## AgCuIn2S4 (I-4)
PET-OMAD-S (machine-learned potential) results
mean lattice thermal conductivity at 300 K: 2.268 W/(m K)
lattice thermal conductivity across the c axis at 300 K: 2.292 W/(m K)
lattice thermal conductivity along the c axis at 300 K: 2.219 W/(m K)
mean lattice thermal conductivity at 300 K with a single isotope of each element: 2.273 W/(m K)

## MgZrRu4 (F-43m)
PET-OMat-S (machine-learned potential) results
remark: without LO-TO splitting
highest zone-center phonon frequency: 306 cm-1

## tetradymite (Bi₂Te₂S), +2.25% shear strain between [1-100] and [0001]
HSE06 hybrid DFT results
calculated band gap: 0.7 eV
measured: unstrained Bi2Te2S (R-3m): band gap = 0.22 eV (polycrystal, from the Seebeck coefficient against temperature)

## Zn₃S₂Se (R3m, no. 160)
r2SCAN meta-GGA results
lattice constant a: 3.871 Å
lattice constant c: 28.56 Å
density: 4.559 g/cm³
mean distance to the nearest neighbour: 2.350 Å
shortest distance from Se to its first shell of neighbours: 2.411 Å
longest distance from Se to its first shell of neighbours: 2.455 Å

## Ag₄H₃F (I4/mmm, no. 139)
HSE06 hybrid DFT results
calculated band gap: 0.0 eV

## Cs₂PdH₄ (P4₂/mnm, no. 136), +1.2% uniaxial strain along [001]
r2SCAN meta-GGA results
static dielectric constant: 6

## ZrRu2Sn (Fm-3m), +1% biaxial strain in the (001) plane, other dimensions held
MS-PBEl results
energy relative to the unstrained cell: 4.519 meV/atom
mean in-plane stress, positive in tension: 4.662 GPa

## ScSi₂ (Cmcm, no. 63)
HSE12s+SOC results
volume: 17 Å³/atom
measured: ScSi2 (P6/mmm): volume = 15.02 Å³/atom (diffraction)

## wurtz-stannite Ag₂CdSiS₄, -2.4% biaxial strain in the (010) plane
r2SCAN meta-GGA results
longest distance from Si to its first shell of neighbours: 2.137 Å
strain normal to the (010) plane: 2.946 %

## Ta₄WRu₃ (P4/mmm, no. 123)
MACE-MPA-0 (machine-learned potential) results
shear modulus (Hill average): 62.18 GPa
Young's modulus (Hill average): 171.7 GPa
elastic constant C11: 294.5 GPa
elastic constant C12: 223.9 GPa
elastic constant C13: 191.5 GPa
elastic constant C33: 352.2 GPa

## HgHfF₆ (Fm3̄m, no. 225)
r2SCAN meta-GGA results
mean electron effective mass: 0.73 m_e

## PbSb2SnO6 (R3)
HSE06 hybrid DFT results
remark: without LO-TO splitting
highest zone-center phonon frequency: 715 cm-1

## AlGa₂P₂Sb (Cm, no. 8)
DFT-LDA results
mean electron effective mass: 0.24 m_e

## InGa2AlP4 (P-42m)
DFT (PBEsol) results
calculated band gap: 1.4 eV

## In2TaAsO8 (Cmmm), on the lattice of Ga2TaAsO8
HISS results
calculated smallest direct gap: 4.819 eV

## Mg₂TaIn (P4/mmm, no. 123)
DFT (PBEsol) results
resistivity times mean free path, ρλ (mean over directions): 19.11 10⁻¹⁶ Ω m²
resistivity times mean free path, ρλ (in the basal plane): 19.54 10⁻¹⁶ Ω m²
resistivity times mean free path, ρλ (along c): 18.30 10⁻¹⁶ Ω m²
Poisson's ratio (Hill average): 0.233
longitudinal speed of sound in a polycrystal: 4.676 km/s
transverse speed of sound in a polycrystal: 2.758 km/s